Simulation summary

| compound | space group | system | theory | remark | result | experiment |
|---|---|---|---|---|---|---|
| Cu<sub>7</sub>In<sub>6</sub> | R-3m | Hg<sub>In</sub> center (16-fold site), 1 in every 24 substituted | DFT-PBEsol | - | DOS near E<sub>F</sub> (about ±0.4 eV) 0.338 states/eV per atom | - |
| HgGaTeI | P3m1 | sheet, 1 layer | rVV10 | doubtful | ionization potential 5.56 eV | - |
| CaZnAsH | R-3m | Ca<sub>i</sub><sup>×</sup> center, 56-atom supercell, referenced to the pure elements | PET-OMat-S (machine-learned potential) | - | formation energy E<sub>f</sub> 1.20 eV | - |
| NaBaHgBi | F-43m | - | DFT-PBEsol | doubtful | hole effective mass (harmonic mean over directions) 0.190 mₑ | - |
| TaRuCu<sub>2</sub> | I4/mmm | Mo<sub>Ru</sub> center, 1 in every 9 substituted | DFT-r2SCAN | - | DOS near E<sub>F</sub> (about ±0.4 eV) 0.417 states/eV per atom | - |
| Ru<sub>2</sub>CoCu | P-6m2 | Cu<sub>Co</sub><sup>×</sup> center, 36-atom supercell | DFT-r2SCAN | doubtful | total magnetic moment per cell 14.63 Bohr magnetons | - |
| TiRuBi<sub>2</sub>O<sub>8</sub> | Amm2 | - | SevenNet-0 (machine-learned potential) | - | highest Γ-point phonon frequency of the simulation cell 736.9 cm-1 | - |
| Mn2InTaO6 | R3 | Tl substituting for In, 1 in 4 | DFT-r2SCAN | - | a-axis length 5.379 Å; lattice parameter c 14.26 Å; mean dopant–neighbour distance over the 6 closest atoms 2.264 Å; ΔV<sub>atom</sub>/V<sub>atom</sub> 0.871 % | - |
| BaCa3Ag4Se2Te2F4 | I4mm | - | SevenNet-l3i5 (machine-learned potential) | - | B<sub>0</sub> 49 GPa | - |
| (11-20)-oriented scandium monotelluride surface | P6<sub>3</sub>/mmc | 4.1 Å thin film | DFT-HSE06 | - | workfunction 3.71 eV | - |
| LaSc<sub>2</sub>NO<sub>2</sub> | P-3m1 | C<sub>i</sub><sup>×</sup> center, 54-atom supercell | HSE12s | - | DOS near E<sub>F</sub> (about ±0.4 eV) 0.154 states/eV per atom | - |
| Sc<sub>12</sub>FeAl<sub>3</sub> | P4/mmm | - | DFT (LDA) | - | DOS near E<sub>F</sub> (about ±0.4 eV) 1.326 states/eV per atom; spin polarisation near the Fermi level -3.40 %; largest on-site spin moment 2.060 Bohr magnetons | - |
| BaMgBiF | P4/nmm | (100) surface, 13.9 Å film | DFT-PBEsol | - | calculated smallest direct gap 0.861 eV | bulk BaMgBiF (LaOAgS-type (1111) tetragonal, P4/nmm): band gap 0.9 eV (powder, diffuse reflectance) |
| (110)-oriented Ca<sub>2</sub>LaCu surface | P4mm | 5.1 Å thin film | r2SCAN+SOC | - | workfunction 2.77 eV | - |
| (11-20)-oriented CsScGeBr<sub>6</sub> surface | P312 | 3.5 Å thin film | DFT-PBEsol | - | surface energy σ 0.14 J m⁻² | - |
| Cd<sub>2</sub>HgSe<sub>3</sub> | R3 | V<sub>Cd</sub><sup>×</sup> center (site 2 of 2), 24-atom supercell | DFT (LDA) | doubtful: the moment doesn't fit the electron count, so bands are partly filled on this k-mesh | total magnetic moment per cell 1.175 Bohr magnetons; largest on-site spin moment 0.206 Bohr magnetons | - |
| TiMnGaC | P-6m2 | - | DFT-r2SCAN | doubtful | spin polarisation near the Fermi level 8.13 % | - |
| (100)-oriented InGa<sub>2</sub>P<sub>3</sub> surface | C2 | 11.8 Å thin film | DFT-HSE06 | - | surface energy σ 0.76 J m⁻² | - |
| NiPdAuZn<sub>3</sub> | I4/mmm | - | SevenNet-0 (machine-learned potential) | doubtful: it relaxed to a cell whose proportions differ from the given one's by over 8% | transverse acoustic velocity v<sub>T</sub> in polycrystalline form 1.333 km/s; Debye temperature (elastic) 186.0 K | - |
| Mg<sub>5</sub>Al<sub>9</sub> | R-3m | Si<sub>Al</sub> center (site 1 of 3), 1 in every 36 substituted | MACE-MPA-0 (machine-learned potential) | - | ΔE<sub>sub</sub> 0.27 eV | - |
| Hf<sub>10</sub>Ge<sub>7</sub> | P-31m | V<sub>Hf</sub><sup>×</sup> center (site 2 of 3), 34-atom supercell | DFT-r2SCAN | - | DOS near E<sub>F</sub> (about ±0.4 eV) 0.538 states/eV per atom | - |
| silver antimony sulfide | P2/c | - | PET-OMAD-S (machine-learned potential) | - | volume 20.7 Å3/atom | AgSbS2 (C2/c): volume 23.17 Å³/atom (diffraction) |
| In<sub>3</sub>Al<sub>2</sub>NP<sub>4</sub> | Cm | Se<sub>P</sub> center (next to 1 Al and 3 In), 1 in every 12 substituted | DFT-PBEsol | - | calculated max. energy gap near E<sub>F</sub> 0.268 eV; calculated gap between the highest occupied and lowest unoccupied levels 0.000 eV | - |
| SrAuZn | Pnma | - | DFT-PBEsol | - | transverse acoustic velocity v<sub>T</sub> in polycrystalline form 1.526 km/s; Debye temperature (elastic) 179.8 K | - |
| Mg2Si3O8 | C2/m | (110) surface, 14.2 Å film | DFT-r2SCAN | - | ionization potential 7.67 eV | - |
| Bi<sub>2</sub>OS<sub>2</sub> | - | two-dimensional structure | DFT-HSE06 | - | ionization potential 5.86 eV | - |
| MoSn<sub>5</sub> | I4/mcm | Sn<sub>Mo</sub><sup>×</sup> center, Mo-rich case, periodic cell with 24 atoms | DFT-r2SCAN | - | formation energy E<sub>f</sub> 2.83 eV | - |
| (11-20)-oriented RaCoO<sub>6</sub>At surface | P312 | 10.4 Å thin film | DFT (LDA) | - | CBM depth below vacuum 5.24 eV | - |
| Rb<sub>4</sub>O<sub>8</sub>I<sub>3</sub>Cl | Imm2 | - | MACE-MPA-0 (machine-learned potential) | - | polycrystalline shear modulus in the Voigt-Reuss-Hill approximation 9.04 GPa; Young's modulus E in the Hill approximation 23.44 GPa; highest Γ-point phonon frequency of the simulation cell 756.7 cm-1; mixing enthalpy with respect to Cmcm RbO<sub>2</sub>Cl and Cmcm RbO<sub>2</sub>I 18.00 meV per atom; isotropic Poisson ratio (VRH) 0.297; isotropic aggregate V<sub>P</sub> 2.800 km/s | - |
| (100)-oriented MoPt<sub>4</sub> surface | I4/m | 12.4 Å thin film | DFT-HSE06 | - | workfunction 5.25 eV | - |
| NiRhAgCu<sub>3</sub> | I4/mmm | - | PBEsol+DMFT | - | maximum long-time d-shell magnetic moment in the paramagnetic phase 0.449 Bohr magnetons; maximum instantaneous local moment of a d shell 1.146 Bohr magnetons; mass enhancement factor 1.627 | - |
| Sc<sub>4</sub>InAlN<sub>6</sub> | P2/m | Ga<sub>Al</sub> center, 1 in every 4 substituted | DFT-HSE06 | doubtful: it includes the strain energy of another functional's geometry | ΔE<sub>sub</sub> 2.08 eV | - |